We ran HSE06@PBE on the (100) surface of alpha-cristobalite GeO2 (P41212) (7.4 Å film) and found that its ionization energy is 8.92 eV.
When zinc-blende SiGe (F-43m) is calculated with PET-MAD-S 1.6 (machine-learned potential), the highest zone-centre vibration of the computed cell is 411.2 cm⁻¹.
We ran WC on Ga substituting for Si (site 3 of 4) in SnSi7 (P-4m2) (1 in 28) (remark: doubtful: it includes the strain energy of another functional's geometry) and found that its substitution energy is 0.42 eV.
When ordered Zr₀.₅Ti₀.₅O₂ (P2₁) is calculated with MACE-MPA-0 (machine-learned potential), the volume is 11.1 Å³/atom.
We ran DFT (r2SCAN) on Li₆CuAl (P-6m2) (remark: doubtful) and found that its lattice constant a is 5.659 Å.
When AuSn₂ (Fm-3m) is calculated with revPBE, the density of states within about 0.2 eV of the Fermi level is 0.525 states/eV per atom and the mean Fermi velocity is 9.926 10⁵ m/s.
When the (010) surface of GeSi2C2Sn (Cm) (3.4 Å film) is calculated with DFT (PBE), the electron affinity is 3.62 eV.
We ran MACE-MPA-0 (machine-learned potential) on ZrNb₂CN₂ (I4/mmm) and found that its lowest optical phonon at the zone centre (negative if imaginary) is 70.94 cm⁻¹.
We ran DFT (r2SCAN) on the (100) surface plane of ordered PbS₀.₅Se₀.₅ (P4/nmm) (t_film = 6.4 Å) and found that its surface energy is 0.48 J/m2.
We ran DFT (PBE) on ordered Sn₀.₁₂₅Si₀.₈₇₅C (Pm) and found that its lattice constant a is 5.472 Å, its lattice constant b is 3.152 Å and its lattice constant c is 10.36 Å.
We ran DFT (PBE) on the (100) surface of LaCuOSe (P4/nmm) (6.1 Å film) and found that its mean distance to the nearest neighbour is 2.344 Å, its distance between the film's outermost nuclei is 4.471 Å and its shortest distance between two atoms is 2.267 Å.
We ran DFT (PBEsol) on the (100) surface of LiCuS2 (Pnnm) (5.8 Å film) and found that its mean distance to the nearest neighbour is 2.268 Å, its distance between the film's outermost nuclei is 5.312 Å and its shortest distance between two atoms is 2.204 Å.
We ran DFT (PBEsol) on Nb2WV3C3 (R3) and found that its formation energy is -0.46 eV/atom.
We ran DFT (PBE) on Ni₃Ag₃Al₂ (Pmm2) and found that its density of states within about 0.4 eV of the Fermi level is 0.589 states/eV per atom, its shear modulus (Hill average) is 37.26 GPa and its Young's modulus (Hill average) is 102.0 GPa.
Measurements on bulk PbBr2 (Pnma) find a band gap of 4.1 eV (8 K, two-photon excitation spectroscopy). We ran HSE06@PBE on the (100) surface plane of lead bromide (P4₂/mnm) (t_film = 17.6 Å) (remark: doubtful: the step to a band edge, which was taken from another method's bands, may not hold here) and found that its theoretical band gap is 3.32 eV.
We ran r2SCAN+rVV10 on MoGeSi (I4mm) and found that its density of states within about 0.4 eV of the Fermi level is 0.135 states/eV per atom.
We ran r2SCAN+D3(BJ) on aluminum niobate (Pbcn) and found that its volume is 10.0 Å³/atom.
We ran DFT (LDA) on ordered Sn₀.₄Ge₀.₆ (Cm) (remark: doubtful: it includes the strain energy of another functional's geometry) and found that its formation energy is 0.05 eV/atom.
We ran PBE+D3(BJ) on the neutral silicon vacancy (site 3 of 3) in ordered Sn₀.₅GeSi₁.₅N₄ (Pm) (pure-element reservoirs, 28-atom supercell) (remark: doubtful: it includes the strain energy of another functional's geometry) and found that its formation energy is 10.49 eV.
We ran WC on the neutral aluminum vacancy (site 2 of 2) in GaAl₂BAs₄ (Cm) (32 atoms/cell) and found that its theoretical gap between filled and empty levels is 0.000 eV.
When MnFeGaBi (Pmn2₁) is calculated with MACE-MPA-0 (machine-learned potential), the shear modulus (Hill average) is 24.08 GPa and the Young's modulus (Hill average) is 63.52 GPa.
Measurements on InSe (gamma, layered, R3m) find an optical gap of 1.48 eV (few layers, 5 layers, 300 K, photoluminescence). We ran LDA (VWN) on a sheet of monoclinic InSe (C2/m) (2 layers) and found that its theoretical band gap is 1.36 eV.
We ran MACE-MPA-0 (machine-learned potential) on the (010) surface of FePdNi (Imm2) (7.0 Å film) and found that its surface energy is 2.01 J/m2.
We ran DFT (PBE) on the (001) surface plane of Nb₃N₅ (Cmcm) (t_film = 10.3 Å) and found that its ionization energy is 4.77 eV.